Computed values

crystal  space group  system  functional  result  expt.
Zr4CoN2  No. 63  (130)-oriented surface  r2SCAN  adsorption energy of the undissociated H2 molecule with the r²SCAN meta-GGA -0.28 eV  -
CsIrP  No. 129  -  vdW-DF3-opt2  average volume per atom 30.6 Å³ per atom  -
Fe5Ge  C2/m  (001) surface  r2SCAN  surface formation energy 2.14 J/m^2  -
Li15Sn4  No. 220  -  r2SCAN  net magnetic moment μ 0.00 μB/atom  -
Dy3Se2  No. 166  (01-15)-oriented surface  r2SCAN+rVV10  E_vac − EF 3.07 eV  -
HfTc2Sb  No. 225  -  r2SCAN+rVV10  net magnetic moment μ 0.00 μB/atom  -
Sr2TaN3  No. 15  -  r2SCAN  formation energy E_f of the most favorable swap defect between two different elements 3.91 eV  -
ScIrAs  No. 189  -  r2SCAN  K0 176 GPa  -
Ga2TeSe2  No. 109  -  r2SCAN+rVV10  formation enthalpy -0.59 eV per atom  -
Cu11V6O26  No. 2  -  r2SCAN+U  average volume per atom 11.5 Å³ per atom  volume = 11.49 Å³/atom (diffraction)
PbMo2O5(SeO3)2  No. 2  (100)-oriented surface  r2SCAN  surface formation energy 0.07 J/m^2  -
Ba4Ta2O9  No. 176  -  HSE06  calculated Eg^dir 5.62 eV  -